When Ba2Zn4Al2SiGe (Amm2) (-0.75% uniaxial strain along [001]) is calculated with hybrid DFT (HSE06), the calculated band gap is 0.00 eV. When Si2SSe3 (C2) (on the lattice of Ge2SSe3) is calculated with optB88-vdW, the calculated band gap is 2.50 eV. When Al3Ni2 (Immm) is calculated with DFT (LDA), the calculated band gap is 0.00 eV. When ZnCo3Ge2 (P6/mmm) is calculated with PBEsol+SOC, the calculated band gap is 0.00 eV. We ran hybrid DFT (HSE06) on SrInClBr2 (P21/m) (+2.4% biaxial strain in the (001) plane) and found that its calculated band gap is 3.77 eV. We ran HSE12s on La2P (Pnnm) and found that its calculated band gap is 0.00 eV. We ran GW (G₀W₀@PBEsol) on alpha-bismuth trioxide (P21/c) (+1.6% biaxial strain in the (001) plane) and found that its calculated band gap is 3.10 eV. In the lab, unstrained Bi2O3 (monoclinic alpha (JCPDS 71-2274), P21/c) shows a band gap of 2.79 eV (powder, UV-vis diffuse reflectance). When CaPbHf2O6 (Imm2) is calculated with RS-DDH+SOC, the calculated band gap is 4.46 eV.